Computed values

Formula & Case & Method & Volume per atom [Å^3/atom] & measured \\
\hline
rhombohedral LaCuO$_{3}$ & -1.2% strain applied along the [0001] axis & r²SCAN+SOC & 11.4 & unstrained LaCuO3 (R-3c): volume = 11.54 Å³/atom (diffraction) \\